DFT results

compound; space group; system; lab value; theory; remark; result
zinc-blende ZnS; F-43m; -1% biaxial strain in the (110) plane; -; DFT-PBEsol; -; "strain energy E_s 2.265 meV per atom; mean biaxial stress (tension positive) -1.497 GPa"
InBa2O3Cl; P4/nmm; -; -; MACE-MPA-0+D3(BJ) (machine-learned potential); -; E_f -2.51 eV per atom
ordered In0.5Al0.5Sb; R3m; -; -; DFT (LDA); doubtful: it includes the strain energy of another functional's geometry; ΔE relative to P-4m2 5.04 meV per atom
LaCsSTe; R3m; -; -; DFT-r2SCAN; -; mean atomic volume 37.9 Å³ per atom
V2Al3; C2/m; +2% uniaxial strain along [001], other dimensions held; -; PET-OMAD-S (machine-learned potential); -; "strain energy E_s 4.161 meV per atom; longitudinal stress in uniaxial tension (+) or compression (−) 4.587 GPa"
Ni3Cs2Se4; Fmmm; -; -; DFT-PBEsol; -; mean atomic volume 26.0 Å³ per atom
PbSnO3 (lead metastannate); R-3; 6 GPa; PbSnO3 (Fd-3m) at ambient pressure: band gap 2.8 eV (powder, UV-vis diffuse reflectance); HSEsol; -; calculated band gap 3.54 eV
Mg2In2Se3Te2; P-3m1; -; -; B1WC; -; calculated band gap 1.95 eV
HfGe; P63/mmc; -; -; DFT-HSE06; doubtful: it includes the strain energy of another functional's geometry; E_f -0.67 eV per atom
CoRuLaB2; I-4m2; -; -; HSE12s; -; "near-Fermi-level density of states (DOS, window half-width ≈ 0.2 eV) 0.136 states/eV per atom; arithmetic mean of the Voigt and Reuss shear moduli 69.82 GPa; Hill-averaged Young's modulus 177.7 GPa; stiffness matrix element C11 330.6 GPa; stiffness matrix element C12 63.92 GPa; stiffness matrix element C13 51.48 GPa"
D019 WIr3; P63/mmc; -; volume 14.35 Å³/atom (diffraction); DFT-r2SCAN; -; mean atomic volume 14.4 Å³ per atom
Mg2GeO4; Fd-3m; -; -; DFT-PBEsol; -; "mean phonon thermal conductivity κ_ph at a temperature of 300 K 32.51 W/mK; average κ_L at 300 K (isotopically pure) 33.89 W/mK"